Calculations on the (100) surface plane of MnP-type nickel germanide (film thickness 8.0 Å) with DFT (PBEsol) yield a mean nearest-neighbor separation of 2.349 angstrom, a slab thickness between the outermost nuclei of 7.210 angstrom and a min. internuclear distance of 2.310 angstrom.

With DFT (PBE), we obtain for the (001) surface of Hf2TiC3 (space group Immm) (19.1 Å film) (remark: doubtful: it includes the strain energy of another functional's geometry) a γ$_{surf}$ of 3.52 J/m2.

With rVV10, we obtain for a two-dimensional crystal of GeBi$_2$Te$_4$ (space group R$\bar{3}$m) (number of layers: 1) an ionization potential (IP) of 5.37 eV.

With DFT-LDA, we obtain for a two-dimensional crystal of WPI (space group P6$_3$mc) (3-layer stack) a computed bandgap energy of 0.00 eV.

With r2SCAN meta-GGA, we obtain for the (0001) surface plane of Mo$_2$As$_2$O (space group R$\bar{3}$m) (film thickness 12.6 Å) (remark: doubtful: it includes the strain energy of another functional's geometry) a γ$_{surf}$ of 0.55 J/m2.

With PBE+D3(BJ), we obtain for SnGe$_2$S$_3$Se$_3$ (space group P31m) a mean atomic volume of 22.0 Å^3/atom.

Calculations on scandium aluminate (space group C2/m) with MACE-MPA-0+D3(BJ) (machine-learned potential) yield a VRH shear modulus G of 81.07 GPa, a Young's modulus E in the Hill approximation of 208.9 GPa, a highest Gamma-point phonon wavenumber of the calculated cell of 758.2 cm^-1, a Poisson's ratio (Voigt–Reuss–Hill average) of 0.288, a longitudinal wave velocity of the polycrystalline aggregate of 8.807 km/s and a transverse wave speed c$_T$ in a polycrystalline solid of 4.803 km/s. Experimentally, ScAlO3 (perovskite, Pnma) has a shear modulus of 140 GPa (isotropic aggregate), a longitudinal speed of sound of 10.08 km/s (isotropic aggregate value) and a transverse speed of sound of 5.72 km/s (isotropic aggregate value).

With PBE+D3(BJ), we obtain for a two-dimensional crystal of 1T-vanadium ditelluride (space group P$\bar{3}$m1) (3-layer stack) a cleavage energy of 0.66 J/m2.

Calculations on the (110) surface plane of molybdenum (space group Im$\bar{3}$m) (film thickness 8.9 Å) with r²SCAN+D3(BJ)-ATM+SOC yield a workfunction of 4.67 eV. Experiment gives it a work function of 4.95 eV ((110) face).

Calculations on the (11$\bar{2}$0) surface plane of LaLu (space group P$\bar{6}$m2) (film thickness 10.6 Å) with DFT (PBEsol) yield a workfunction of 2.92 eV.

Calculations on the (010) surface plane of calcium plumbate (space group Pbam) (film thickness 4.9 Å) with DFT (PBE) yield an ionization potential (IP) of 4.62 eV.

Calculations on Ni2InSb (space group Pmn21) with DFT (PBEsol) yield a formation enthalpy of -0.20 eV/atom.

Calculations on the (010) surface plane of CoTiSi (space group Pnma) (film thickness 7.3 Å) with DFT (PBEsol) yield a γ$_{surf}$ of 2.88 J/m2.

Calculations on Na3PN2O6 (space group Imm2) with HSE06@PBE yield a computed minimum direct band gap of 4.203 eV.

With DFT (PBEsol), we obtain for the (110) surface plane of CuNi$_2$Ir (space group Pmmm) (film thickness 8.4 Å) a density of electronic states g(E) within roughly 0.2 eV on either side of the Fermi level of 1.648 states/eV per atom.

Calculations on Sb at the Te position (Sb$_\text{Te}$) in ordered HfS$_{0.5}$SeTe$_{0.5}$ (space group P3m1) (1 of 4 replaced) with PBE+D3(BJ) yield a density of electronic states g(E) within roughly 0.4 eV on either side of the Fermi level of 0.482 states/eV per atom.

With DFT (PBEsol), we obtain for the neutral W vacancy (V$_\text{W}$) in scheelite strontium tungstate (24-atom simulation cell) a total spin magnetic moment of the cell of 6 Bohr magnetons and a highest spin magnetic moment among all atomic sites of 1.267 Bohr magnetons.

With DFT (PBEsol), we obtain for As at the P position (As$_\text{P}$) (site 1 of 3) in Ni$_6$Ca$_2$P$_5$ (space group I4/mmm) (10% As substitution) a lattice constant a of 3.843 angstrom, a unit-cell edge length c of 23.74 angstrom, an average distance from the impurity site to the 5 nearest atoms of 2.361 angstrom and a relative variation of the volume per atom of 1.551 %.

Calculations on Zr at the Nb position (Zr$_\text{Nb}$) (next to 3 C and 3 N) in Nb$_2$TaCN$_2$ (space group P3m1) (1 of 8 replaced) with revTPSS (remark: doubtful: it includes the strain energy of another functional's geometry) yield a ΔE$_{sub}$ of 0.22 eV.

With r2SCAN meta-GGA, we obtain for S substituting for O (site 4 of 4) in HfZrO4 (space group Pc) (1 in 16) (remark: doubtful: it includes the strain energy of another functional's geometry) a ΔE$_{sub}$ of 4.99 eV.

With revPBE+D3, we obtain for the (11$\bar{2}$0) surface plane of InGa$_2$AsSb$_2$ (space group P3m1) (film thickness 4.3 Å) an ionization potential (IP) of 4.70 eV.

With r2SCAN meta-GGA, we obtain for the neutral Si vacancy (V$_\text{Si}$) (site 2 of 2) in SnSi$_2$Ge$_3$ (space group P3m1) (24-atom cell, chemical potentials of the pure elements) an energy of formation of 2.52 eV.

With SevenNet-l3i5+D3(BJ) (machine-learned potential), we obtain for monoclinic silver carbonate a mean atomic volume of 12.6 Å^3/atom. In experiments on Ag2CO3 (P21/m), the volume is 12.57 Å³/atom (diffraction).

Calculations on Au at the Ge position (Au$_\text{Ge}$) in GeSb$_2$STe$_3$ (space group R3m) (1 of 4 replaced) with r²SCAN+rVV10 yield a computed largest eigenvalue gap in the neighborhood of the Fermi level of 0.393 eV and a computed energy gap between occupied and unoccupied states of 0.000 eV.

With DFT (PBE), we obtain for the (100) surface plane of ordered Hf$_{0.5}$Zr$_{0.5}$Au$_2$ (space group C2/m) (film thickness 4.4 Å) (remark: doubtful: it includes the strain energy of another functional's geometry) a γ$_{surf}$ of 1.48 J/m2.

With MS2, we obtain for the (11$\bar{2}$0) surface plane of epsilon-iron (film thickness 7.3 Å) (remark: doubtful: it includes the strain energy of another functional's geometry) a γ$_{surf}$ of 4.23 J/m2. In experiments on Fe (phase not stated), the mean surface energy is 2.08 J/m² (at melting point).

Calculations on ordered Ta$_{0.25}$Nb$_{0.75}$N (space group Fmm2) with DFT (PBEsol) yield a density of electronic states g(E) within roughly 0.4 eV on either side of the Fermi level of 0.114 states/eV per atom.

With SCAN, we obtain for a neutral Au vacancy in AuSb2 (space group Pa-3) (24-atom cell) a density of electronic states g(E) within roughly 0.4 eV on either side of the Fermi level of 0.447 states/eV per atom.

With DFT (PBEsol), we obtain for HfY$_2$SiO$_7$ (space group Cm) a formation enthalpy of -3.43 eV/atom.

Calculations on the neutral O vacancy (V$_\text{O}$) (5-fold site) in barium manganate(V) (space group R$\bar{3}$m) (26-atom simulation cell) with DFT (PBEsol) (remark: doubtful: two programs disagree under PBEsol) yield a highest spin magnetic moment among all atomic sites of 2.956 Bohr magnetons.

Calculations on a two-dimensional crystal of ordered Sb$_2$Se$_{1.5}$Te$_{1.5}$ with r2SCAN meta-GGA (remark: doubtful) yield an E$_{vac}$ − E$_{CBM}$ of 4.55 eV.

With DFT (PBE), we obtain for a two-dimensional crystal of copper monotelluride a workfunction of 4.57 eV.